Computed values

DFT (PBEsol) gives a 2D slab of ZrPtS₄ (+2% uniaxial strain in its plane, at right angles to a shortest lattice vector) a transverse strain in the plane of -0.215 %.
PET-MAD-S 1.6 (machine-learned potential) gives In₃AsSb₂ (Imm2, No. 44) (remark: without LO-TO splitting) a highest zone-center phonon of 208 cm-1.
AM05 predicts that strontium copper tungstate (I4/m, No. 87) (+3% uniaxial strain along [100]) has a magnetic moment of 0.00 μB/atom.
PET-OMAD-S (machine-learned potential) gives α-cristobalite silica a volume of 14.9 Å³/atom. In the lab, it shows a volume of 14.40 Å³/atom (338 K, diffraction).
HSEsol gives HZO (C2/m, No. 12) (on the lattice of HfTiO4) a theoretical band gap of 5.90 eV.
GFN1-xTB (tight binding) predicts that Si2GeSn (P-6m2) (-1.2% biaxial strain in the (0001) plane) has an energy relative to the unstrained cell of 2.769 meV/atom and a mean in-plane stress, positive in tension of -1.573 GPa.
DFT (r2SCAN) predicts that Ge₃As₄ (I4̄3d, No. 220) (+0.8% biaxial strain in the (001) plane) has a lowest optical phonon at the zone centre (negative if imaginary) of 54.06 cm⁻¹.
DFT (PBE) predicts that Ba₂ZrSnO₆ (Fm3̄m, No. 225) (-0.75% uniaxial strain along [111]) has a lattice constant a of 8.396 Å, a density of 6.517 g/cm³, a mean distance to the nearest neighbour of 2.268 Å, a shortest distance from Ba to its first shell of neighbours of 2.957 Å, a longest distance from Ba to its first shell of neighbours of 2.978 Å and a mean transverse strain of 0.187 %.